DFT results

1. In<sub>3</sub>Au (Pmm2): DFT-PBEsol density ρ 9.997 g/cm^3, mean distance to the closest neighbouring atom 3.126 angstrom, unit cell dimension a 4.323 angstrom, b lattice parameter 4.516 angstrom, c 4.606 angstrom, average nearest-neighbor distance at the 12-coordinate In site 3.170 angstrom
2. Sr<sub>2</sub>SiN<sub>2</sub>F<sub>2</sub> (P-3m1): DFT-PBEsol conduction-band effective mass 0.54 m_e
3. PtTiSi (P6<sub>3</sub>mc): AM05 atomic volume 14.9 Å3/atom
4. CsClF (I4/mmm): DFT-HSE06 calculated minimum direct band gap 4.794 eV
5. Rh<sub>2</sub>KP<sub>2</sub> (I4/mmm): rVV10 atomic volume 20.3 Å3/atom [experimental value: volume 19.59 Å³/atom (diffraction)]
6. AlInAsBi (Pmm2): PET-MAD-S 1.6 (machine-learned potential) arithmetic mean of the Voigt and Reuss shear moduli 24.61 GPa, Young's modulus E in the Hill approximation 63.44 GPa, Poisson's ratio (Voigt–Reuss–Hill average) 0.289, longitudinal wave velocity of the polycrystalline aggregate 3.752 km s⁻¹, polycrystalline shear wave velocity 2.044 km s⁻¹, θ<sub>D</sub>^el 218.4 K
7. SnNi<sub>2</sub>Sb (R-3m): DFT-PBEsol lowest zone-center optical phonon frequency (negative if imaginary) 106.0 1/cm
8. AlGa<sub>2</sub>ScN<sub>4</sub> (P-4m2): PBE0 calculated bandgap energy 4.21 eV
9. TlNaS (P3m1): MACE-MPA-0 (machine-learned potential) lowest zone-center optical phonon frequency (negative if imaginary) 94.57 1/cm
10. Sn<sub>2</sub>Sb<sub>2</sub>Te<sub>4</sub>Se (Cm): LAK (remark: doubtful: it includes the strain energy of another functional's geometry) ΔH<sub>mix</sub> relative to Sn<sub>2</sub>Sb<sub>2</sub>Se<sub>5</sub> (Cm) and Sn<sub>2</sub>Sb<sub>2</sub>Te<sub>5</sub> (Cm) 16.89 meV per atom
11. PtRu<sub>2</sub> (P-6m2): DFT-r2SCAN formation energy 0.05 eV/atom
12. AlCs<sub>2</sub>H<sub>5</sub> (P4/mmm): SCAN atomic volume 19.8 Å3/atom
13. SnAuAg (I4mm): DFT-r2SCAN direction-averaged Drude plasma frequency 7.041 eV, basal-plane Drude plasma energy ħω_p 7.566 eV, ħω_p,c 5.853 eV, bulk resistivity × MFP, directional mean 11.89 10⁻¹⁶ Ω m², ρλ perpendicular to the c-axis 10.73 10⁻¹⁶ Ω m², ρλ along the c-axis 15.16 10⁻¹⁶ Ω m²
14. LaNaS<sub>2</sub> (R-3m): DFT-HSE06 (remark: without LO-TO splitting) highest optical phonon frequency at Γ 248 1/cm
15. Sn<sub>2</sub>CdMgP<sub>2</sub>As<sub>2</sub> (P1): MGGAC conduction-band effective mass 0.14 m_e
16. TaZr2 (P6/mmm): SOGGA atomic volume 20.1 Å3/atom
17. SrBa<sub>5</sub>SSe<sub>3</sub>Te<sub>2</sub> (Cm): DFT-HSE06 calculated bandgap energy 2.49 eV
18. MgAg<sub>2</sub>SiO<sub>4</sub> (I-42m): DFT-r2SCAN conduction-band effective mass 0.37 m_e
19. chalcopyrite ZnSiAs<sub>2</sub>, at 1.5 GPa: evGW0@PBEsol calculated bandgap energy 1.41 eV [experimental value: ZnSiAs2 (I-42d) at ambient pressure: band gap 1.7 eV]
20. NbGaO<sub>4</sub> (C2/m), +4.5% biaxial strain in the (010) plane: DFT-HSE06 calculated minimum direct band gap 5.653 eV, E<sub>strain</sub> 39.36 meV per atom, average in-plane normal stress (+ tensile, − compressive) 9.624 GPa
21. monoclinic Lu<sub>2</sub>O<sub>3</sub> (C2/m): DFT-PBEsol density ρ 10.42 g/cm^3, mean distance to the closest neighbouring atom 2.174 angstrom, unit cell dimension a 13.67 angstrom, b lattice parameter 3.376 angstrom, c 8.379 angstrom, conventional unit-cell parameter β 100.4 ° [experimental value: Lu2O3 (phase not stated): density 9.42 g/cm³ (cubic)]
22. In<sub>4</sub>Cu<sub>2</sub>SbPTe<sub>4</sub> (C222): N12-SX calculated minimum direct band gap 0.728 eV
23. ZnBeS<sub>2</sub> (P-4m2), +1.5% biaxial strain in the (001) plane: DFT-PBEsol E<sub>strain</sub> 2.493 meV per atom, average in-plane normal stress (+ tensile, − compressive) 1.778 GPa
24. NiCu<sub>3</sub>La<sub>6</sub> (Amm2): DFT-HSE06 electronic density of states near the Fermi level (within about 0.2 eV) 0.800 states/eV per atom